First-principles data

Calculations on the neutral vacancy (site 4 of 4) in M-carbon (C) (32 atoms per supercell) with SCC-DFTB (tight binding) yield a net spin moment of the cell of 2 μB and a largest spin moment on one atom of 0.850 μB.
With r²SCAN, we obtain for a neutral Mg monovacancy (site 2 of 2) in magnesium cadmium zinc telluride Mg2Cd3ZnTe6 (space group #8) (vs. pure elements, 36 atoms/cell) a formation energy of 4.1 eV.
With r²SCAN, we obtain for a neutral Pt monovacancy (next to 8 Al and 2 Cu) in Ru-Pt-Cu-Al compound RuPt2CuAl8 (space group #89) (vs. pure elements, 24 atoms/cell) a formation energy of 2.7 eV.
With PET-OMat-S+D3(BJ) (machine-learned potential), we obtain for As substituting for Se (site 1 of 3) in ZrSn3Se8 (space group P2/m) (1 in 16) a substitution energy of 1.5 eV.
With HSE06, we obtain for ordered In0.25Al0.75P0.5As0.5 (space group #115) a calculated widest gap near the Fermi level of 1.984 eV and a calculated gap between filled and empty levels of 1.984 eV.
With PBEsol, we obtain for Ti3Co4Ge4 (space group Immm) a density of states within about 0.4 eV of the Fermi level of 0.769 states/eV per atom.
With DD-PBE0, we obtain for the thorium nitride Th3N4 (space group #166) a calculated widest gap near the Fermi level of 2.274 eV and a calculated gap between filled and empty levels of 2.274 eV. As measured, it has a band gap of 1.7 eV.
With HSE12s, we obtain for the (311) facet of Ba-Bi compound BaBi3 (space group #221) (film thickness 6.1 Å) a work function of 3.4 eV.
With optB86b-vdW, we obtain for the Ru-Zn-Al compound Ru2ZnAl3 (space group #123) a density of states within about 0.2 eV of the Fermi level of 0.280 states/eV per atom.
With HSE06+D3, we obtain for ordered AlTeBr0.25Cl0.25I0.5 (space group #1) a density of 3.684 g/cm³, a mean distance to the nearest neighbour of 2.439 Å, a lattice constant a of 7.957 Å, a lattice constant b of 7.957 Å, a lattice constant c of 8.239 Å and a mean distance from Cl to its nearest neighbour of 2.102 Å.
With AM05, we obtain for MgHfO3 (space group R-3) a mean electron effective mass of 1.93 electron masses.
With evGW0@r²SCAN, we obtain for a neutral Te monovacancy (site 4 of 6) in cadmium zinc telluride Cd2ZnTe3 (space group #6) (24 atoms per supercell) a calculated widest gap near the Fermi level of 1.498 eV and a calculated gap between filled and empty levels of 1.498 eV.
With rVV10, we obtain for Ta substituting for Hf (next to 3 Se and 3 Te) in ordered Hf0.75Ti0.25SeTe (space group #156) (1 of 9 replaced) a substitution energy of 1.8 eV.
With BEEF-vdW, we obtain for Ge substituting for Ta in tantalum nitride Ta2N (space group #162) (1 of 18 replaced) a substitution energy of 3.1 eV.
Calculations on the (11-20) facet of potassium bismuth selenide KBiSe2 (space group #160) (film thickness 8.4 Å) with HSE06 yield an electron affinity of 2.4 eV.
Calculations on the (10-10) surface of Ta2NbC3 (space group P-3m1) (8.2 Å film) with r²SCAN yield a density of states within about 0.2 eV of the Fermi level of 0.306 states/eV per atom.
With PBEsol, we obtain for a neutral Ir interstitial in Ba4Sr5Ir (space group I4/mmm) (30-atom cell, from the pure elements) a formation energy of -0.1 eV.
With r²SCAN+SOC, we obtain for a neutral Au monovacancy (site 6 of 7) in Pt-Au compound Pt2Au13 (space group #2) (30 atoms per supercell) a density of states within about 0.4 eV of the Fermi level of 0.332 states/eV per atom.
Calculations on Bi substituting for Te in Pb2SnSe2Te (space group P-3m1) (1 in 4) with rev-vdW-DF2 (remark: doubtful: it includes the strain energy of another functional's geometry) yield a substitution energy of 1.5 eV.
With HSE06, we obtain for the (100) facet of Cs2HgClBr3 (space group #71) (film thickness 13.6 Å) a calculated band gap of 2.1 eV.
With PBEsol, we obtain for Sc substituting for Zr (site 1 of 3) in HfZr2Co3 (space group P-3m1) (1 in 12) (remark: doubtful) a density of states within about 0.4 eV of the Fermi level of 0.956 states/eV per atom, a spin polarisation near the Fermi level of 1.42 %, a net spin moment of the cell of 0.376 μB and a largest spin moment on one atom of 0.674 μB.
With r²SCAN+rVV10, we obtain for ZrCoZn4 (space group Pmma) a density of states within about 0.4 eV of the Fermi level of 0.458 states/eV per atom.
Calculations on the (11-20) facet of Ru-Co-Ni compound Ru2Co3Ni (space group #156) (film thickness 7.8 Å) with PBEsol yield a surface energy of 3.0 J/m².
With PET-OMAD-S (machine-learned potential), we obtain for KHCl2 (space group #12) a volume of 30 Å³ per atom.
With r²SCAN, we obtain for Ag4Hg2SiGeS8 (space group Pm) a mean electron effective mass of 0.16 electron masses.
With HISS, we obtain for the (101) surface of Sc3PtNi2 (space group P4/mmm) (12.0 Å film) a work function of 3.3 eV.
Calculations on the (110) facet of TlPS3 (space group #71) (film thickness 15.4 Å) with HSE06 yield an electron affinity of 3.4 eV.
Calculations on the zirconium tin sulfide ZrSnS4 (space group #8) with rev-vdW-DF2 yield a volume of 23 Å³ per atom.
With SevenNet-l3i5 (machine-learned potential), we obtain for a neutral Y monovacancy in yttrium palladium telluride YPd5Te (space group #123) (vs. pure elements, 28 atoms/cell) a formation energy of 4.4 eV.
With r²SCAN, we obtain for neutral Kr at an interstitial site in rubidium gold silicide RbAu3Si (space group #146) (35 atoms per supercell) a largest shift of a host atom of 4.020 Å.
With r²SCAN, we obtain for a neutral Se monovacancy (site 3 of 3) in a sheet of ordered Hf0.75Ti0.25S1.25Se0.75 (36 atoms per supercell) (remark: doubtful) an electron affinity of 5.2 eV.
With r²SCAN, we obtain for Si3CO8 (space group C2) an energy of mixing from SiO2 and CO2 in the P1 structure of 45.87 meV/atom.